Computed values

Calculations on TiVO3 (space group R3c) (-1% biaxial strain in the (10-10) plane) with r2SCAN meta-GGA yield a mean atomic volume of 10 Å³ per atom.

With SCAN, we obtain for YOs4P12 (space group Im-3) (remark: doubtful: it includes the strain energy of another functional's geometry) an E<sub>f</sub> of -0.7 eV atom⁻¹.

With GGA-PBE, we obtain for CaCd<sub>2</sub>Zn<sub>3</sub>O<sub>6</sub> (space group P3m1) a harmonic mean of the directional hole effective masses of 0.515 mₑ.

Calculations on PtCoPd (space group I4mm) (cell parameters taken from FeCoPd) with GGA-PBE yield a magnetic moment per atom of 0.9 μB per atom.

Calculations on ZrSiGeO<sub>6</sub> (space group P2) with MACE-MPA-0 (machine-learned potential) yield a mean atomic volume of 19 Å³ per atom.

Calculations on AuScAg<sub>2</sub> (space group Fm-3m) (cell parameters taken from AuScZn<sub>2</sub>) with PET-MAD-S 1.6 (machine-learned potential) yield a lowest optical-branch frequency at the BZ center (negative for an imaginary mode) of 144.5 cm⁻¹.

With HSE06 hybrid DFT, we obtain for CuAu-ordered GaAlN<sub>2</sub> (ε_[001] = -3%, uniaxial) a calculated band gap of 4.2 eV.

With PET-OMAD-S (machine-learned potential), we obtain for Pb<sub>2</sub>SrCl<sub>6</sub> (space group I4/mmm) an E<sub>f</sub> of -1.4 eV atom⁻¹.

With EAM (force field), we obtain for hcp metallic silver (space group P6<sub>3</sub>/mmc) (biaxially strained by -3.6% in the (0001) plane, cell otherwise fixed) a lowest optical-branch frequency at the BZ center (negative for an imaginary mode) of 80.99 cm⁻¹.

Calculations on Sc<sub>2</sub>V<sub>2</sub>GeSi (space group P4mm) with GGA-PBE yield a mean atomic volume of 17 Å³ per atom.

Calculations on Mn<sub>2</sub>CoNi (space group Pmmm) ((001) biaxial strain, ε = -1%) with DFT-LDA yield a magnetic moment per atom of 0.0 μB per atom.

With DFT-LDA, we obtain for Cd<sub>2</sub>SeTe (space group P3m1) ((11-20) biaxial strain, ε = -1.5%) an out-of-plane strain normal to (11-20) of 1.741 %.

Calculations on CdV2GeO6 (space group R3) with GGA-PBE yield a mean atomic volume of 12 Å³ per atom.

Experiment gives NaI (Fm-3m) a formation enthalpy of -1.491 eV/atom (compiled standard enthalpy). With PET-OMAD-S (machine-learned potential), we obtain for sodium iodide (space group P6<sub>3</sub>/mmc) (remark: doubtful: it includes the strain energy of another functional's geometry) an E<sub>f</sub> of -1.3 eV atom⁻¹.

With PW91, we obtain for carborundum (space group P6<sub>3</sub>/mmc) a DOS within ~0.2 eV of E<sub>F</sub> of 0.119 states/eV per atom.

With GGA-PBEsol, we obtain for Cs<sub>2</sub>Pb<sub>2</sub>Cl<sub>3</sub>Br<sub>3</sub> (space group Pmm2) a lattice parameter along the a axis of 5.744 Å, a b lattice parameter of 8.089 Å, a length of lattice vector c of 8.191 Å, a ρ of 4.478 g/cm^3 and a mean NN distance of 3.026 Å.